{"compound": "trigonal Sn₆SSe₃Te₂", "space_group": "P3m1", "method": "MACE-MPA-0 (machine-learned potential)", "remark": "without LO-TO splitting", "highest phonon wavenumber at q = 0 (without LO–TO splitting) [cm⁻¹]": 196}
{"compound": "orthorhombic titanium monosilicide", "space_group": "Cmmm", "system": "+1% axial strain in the [001] direction", "method": "PBE", "remark": "without LO-TO splitting", "highest phonon wavenumber at q = 0 (without LO–TO splitting) [cm⁻¹]": 347}
{"compound": "cubic barium zirconate", "system": "+0.8% axial strain in the [111] direction", "measured": "unstrained BaZrO3 (cubic perovskite, Pm-3m): highest zone-centre phonon 516 cm⁻¹ (single crystal, infrared reflectivity with Kramers-Kronig analysis)", "method": "LDA", "remark": "without LO-TO splitting", "highest phonon wavenumber at q = 0 (without LO–TO splitting) [cm⁻¹]": 522}
{"compound": "orthorhombic Bi₄ZnCd", "space_group": "F222", "method": "PET-OMat-S (machine-learned potential)", "remark": "without LO-TO splitting", "highest phonon wavenumber at q = 0 (without LO–TO splitting) [cm⁻¹]": 127}